First-principles data

According to GGA-PBEsol, HgGa₂S₄ in Ama2 has a hole mass (harmonic mean over directions) of 0.397 m_e and an energy relative to the I-4 order of 49.31 meV/atom.

According to r²SCAN, Ta₂O₅ in Cmmm (uniaxial strain ∥ [100]: +0.8%) has a longest distance from O to its first shell of neighbours of 2.199 Å and a mean transverse strain of -0.229 %.

According to HSE06@PBE, Ga₄TeSeS₂ in P3m1 ((0001) in-plane biaxial strain of +1.6%, no out-of-plane cell relaxation) has a theoretical smallest direct gap of 0.846 eV.

As measured, ZnO (wurtzite, P63mc) at ambient pressure has a = 3.249, c = 5.207 Å (298 K, natural zincite). As measured, ZnO (zincite, P63mc) at ambient pressure has a density of 5.68 g/cm³ (from specific gravity). At the GGA-PBEsol level, B4 ZnO (under 8 GPa) shows a lattice constant a of 3.185 Å, a lattice constant c of 5.140 Å, a density of 5.985 g/cm³, a mean distance to the nearest neighbour of 1.941 Å, a shortest distance from Zn to its first shell of neighbours of 1.941 Å and a longest distance from Zn to its first shell of neighbours of 1.948 Å.

According to vdW-DF-C09, MgCdZnO₃ in P2₁ (-3% isotropic strain within the (001) plane) has a mean electron mass of 0.20 m_e.

At the GGA-PBEsol level, RuNiGe₄ in R-3m shows a volume of 15.9 Å³/atom.

According to GGA-PBEsol, Li₈TiO₆ in R-3 has a density of 2.694 g/cm³, a mean distance to the nearest neighbour of 1.922 Å, a lattice constant a of 5.342 Å, a lattice constant c of 14.92 Å and a mean distance from the Ti site to its 6 nearest neighbours of 1.999 Å.

At the PET-OMat-S (machine-learned potential) level, corundum-type V₂O₃ (uniaxial strain ∥ [0001]: +1.5%) shows an energy relative to the unstrained cell of 1.245 meV/atom and a uniaxial stress, positive in tension of 2.590 GPa.

At the PET-MAD-S 1.6+D3(BJ) (machine-learned potential) level, Bi₂Sb₂Se₃Te₃ in Cm shows a shear modulus (Hill average) of 17.90 GPa and a Young's modulus (Hill average) of 45.47 GPa.

According to GW (G₀W₀@LDA), GeTiO4 in Cmmm has a theoretical band gap of 2.92 eV.

At the GGA-PBE level, Pb₂HfTiO₆ in Pmm2 shows an energy of formation of -2.43 eV/atom.

According to rSCAN, InGaSe₂ in I222 has a theoretical smallest direct gap of 0.230 eV.

According to LDA (VWN), CoAl in Pm-3m (on the lattice of RuAl) has a density of states within about 0.2 eV of the Fermi level of 0.594 states/eV per atom, a mean Fermi velocity of 2.742 10⁵ m/s and a largest spin moment on one atom of 0.000 μB.

At the GGA-PBE level, SrCa₂MgGe₂ in Pmn2₁ shows a density of 3.190 g/cm³, a mean distance to the nearest neighbour of 2.902 Å, a lattice constant a of 4.770 Å, a lattice constant b of 7.781 Å, a lattice constant c of 9.461 Å and a mean distance from the Ge site to its first shell of neighbours of 3.139 Å.

At the LDA level, TiVO4 in I-4m2 (+3.6% biaxial strain in the (001) plane) shows a net moment of 0.13 μB/atom.

At the GGA-PBEsol level, BiSbSe₄ in Cmmm shows a density of states within about 0.2 eV of the Fermi level of 0.749 states/eV per atom.

At the r²SCAN level, Sn2SeTe in P4/mmm shows an energy of formation of -0.30 eV/atom.

According to r2SCAN+rVV10, PbSbS₂Br in C2/m (uniaxial strain ∥ [100]: +1%) has a hole mass (harmonic mean over directions) of 0.900 m_e, an energy relative to the unstrained cell of 0.344 meV/atom and a uniaxial stress, positive in tension of 0.393 GPa.

At the PBE+D4 level, NaLiC₂ in Imm2 (+1% isotropic strain within the (010) plane) shows a volume of 15.5 Å³/atom.

At the GGA-PBEsol level, Ga₂AlN₃ in Immm shows a bulk modulus of 243 GPa.

At the GGA-PBEsol level, Mg₃ZnS₄ in P-6m2 shows a theoretical band gap of 1.62 eV.

Experimentally, SnSSe (alloy, P-3m1) has a band gap of 1.59 eV (nanostructure, diffuse reflectance). According to LDA, SnSSe in P3m1 has a theoretical band gap of 0.42 eV.

At the GGA-PBEsol level, Ru₅NiGe₃Si₃ in Imm2 shows a volume of 12.8 Å³/atom.

At the GGA-PBE level, GeScGaSe₄ in I-4m2 (remark: doubtful: it includes the strain energy of another functional's geometry) shows an energy of formation of -0.70 eV/atom.